TeO3 (space group R-3c, #167), -3% biaxial strain in the (11-20) plane
functional: evGW0@PBEsol
calculated direct gap Eg,dir: 3.930 eV

Sc2O3 (space group C2/m, #12), on the lattice of Ga2O3
functional: DFT (PBEsol)
remark: doubtful: a control may not isolate what it is meant to, or may not be quite as described
calculated direct gap Eg,dir: 3.050 eV
experiment: unstrained Sc2O3 (Ia-3): band gap 6.0 eV (approximate)

Ag2ZnGeSe2Te2 (space group C2, #5)
functional: HSE06 hybrid DFT
calculated direct gap Eg,dir: 0.599 eV
hole eff. mass (directional harmonic avg.): 0.208 m_e

AlB7N8 (space group P3m1, #156), +0.5% biaxial strain in the (0001) plane
functional: RS-DDH
calculated direct gap Eg,dir: 6.623 eV

stannite CuMn2InSe4
functional: B3LYP
calculated direct gap Eg,dir: 2.087 eV
largest local magnetic moment (spin contribution): 4.474 μB

GaSbTe3 (space group P21/m, #11)
functional: HSE06 hybrid DFT
calculated direct gap Eg,dir: 0.642 eV

rock-salt NaBr
functional: DFT-LDA
calculated direct gap Eg,dir: 3.821 eV
experiment: band gap 7.5 eV (NaCl structure)

33R-SiC (space group R3m, #160), -1.5% biaxial strain in the (0001) plane
functional: LAK
calculated direct gap Eg,dir: 3.991 eV
experiment: unstrained SiC (3C, F-43m): smallest direct gap 6.0 eV (298 K)

YGaN2 (space group P-4m2, #115)
functional: HSE06 hybrid DFT
calculated direct gap Eg,dir: 2.913 eV

SrGaAlTeSe3 (space group Aem2), on the lattice of SrInAlTeSe3
functional: r2SCAN+D3(BJ)-ATM+SOC
calculated direct gap Eg,dir: 1.685 eV

zinc-blende ZnS (space group F-43m, #216), +1% biaxial strain in the (111) plane, other dimensions held
functional: ωB97X
calculated direct gap Eg,dir: 7.872 eV
experiment: unstrained ZnS (sphalerite, F-43m): band gap 3.7 eV (0 K)

BaPbS2 (space group Pm, #6), on the lattice of BaSnS2
functional: r2SCAN meta-GGA
calculated direct gap Eg,dir: 1.679 eV

HfO2 (space group Pca21, #29), +1% uniaxial strain along [100]
functional: HSE06 hybrid DFT
calculated direct gap Eg,dir: 6.310 eV
experiment: unstrained HfO2 (monoclinic, P21/c): smallest direct gap 5.61 eV (powder, 300 K, diffuse reflectance)

AgCuIn2Te4 (space group I-4, #82), at 1 GPa
functional: DFT (PBEsol)
remark: doubtful: the gap is so narrow that the bands may be crossed or inverted
calculated direct gap Eg,dir: 0.083 eV

hexagonal MoTe2
functional: HSE06 hybrid DFT
calculated direct gap Eg,dir: 1.474 eV
experiment: smallest direct gap 1.06 eV (roughly, as the A exciton's energy, at an unstated temperature, by spectroscopic ellipsometry, on exfoliated multilayer flakes)

Ba3SSe2 (space group Immm)
functional: HSE06 hybrid DFT
calculated direct gap Eg,dir: 3.043 eV

ZrSiO4 (space group I-4m2)
functional: DD-RSH-CAM
calculated direct gap Eg,dir: 6.499 eV

Na2YBiTe4 (space group P2/m, #10), -2% biaxial strain in the (100) plane
functional: DSH
calculated direct gap Eg,dir: 2.301 eV

vacancy-ordered double perovskite Cs2SnBr6
functional: N12
calculated direct gap Eg,dir: 1.629 eV

RbBe2F5 (space group C2), +4.5% shear strain between [001] and [010]
functional: HSE06 hybrid DFT
calculated direct gap Eg,dir: 9.316 eV
strain energy: 1.074 meV atom⁻¹
shear stress component: 0.526 GPa

Sr3OSe2 (space group P-3m1)
functional: DD-RSH-CAM
calculated direct gap Eg,dir: 3.952 eV

In5AlN6 (space group P3m1, #156)
functional: r2SCAN+rVV10
calculated direct gap Eg,dir: 0.353 eV

Li2H4O2BrI (space group Pmm2, #25)
functional: DD-RSH-CAM
calculated direct gap Eg,dir: 6.491 eV

gamma-GeSe (space group P63mc, #186)
functional: optPBE-vdW
calculated direct gap Eg,dir: 0.204 eV
experiment: GeSe (Pnma): smallest direct gap 1.15 eV (single crystal, room-temperature absorption)

Cd5S2Se2Te (space group I-4m2)
functional: DFT-LDA
calculated direct gap Eg,dir: 0.251 eV

CsKPbF6 (space group P3m1, #156), -3% biaxial strain in the (0001) plane, other dimensions held
functional: r2SCAN meta-GGA
calculated direct gap Eg,dir: 4.425 eV

Ti2N2O (space group I4/mmm)
functional: CAM-B3LYP
calculated direct gap Eg,dir: 5.018 eV

ScGeTe3 (space group P-31m)
functional: HSE06+D3(BJ)
calculated direct gap Eg,dir: 1.280 eV
hole eff. mass (directional harmonic avg.): 0.277 m_e
modulus of rigidity (Hill average): 22.83 GPa
E_VRH: 55.99 GPa
stiffness matrix element C11: 87.52 GPa
stiffness matrix element C12: 19.86 GPa

RbAgNa2SeS (space group Imm2, #44), on the lattice of RbKNa2SeS
functional: HSE06 hybrid DFT
calculated direct gap Eg,dir: 1.463 eV

HfAuIn (space group F-43m, #216)
functional: TM
calculated direct gap Eg,dir: 0.719 eV

WMo2Se2Te4 (space group P3m1, #156), -2% biaxial strain in the (0001) plane
functional: DFT-LDA
calculated direct gap Eg,dir: 0.980 eV

6H-PbI2
functional: GW (G₀W₀@PBEsol)
calculated direct gap Eg,dir: 3.096 eV
experiment: PbI2 (hexagonal, P-3m1): band gap 2.3 eV (300 K, direct)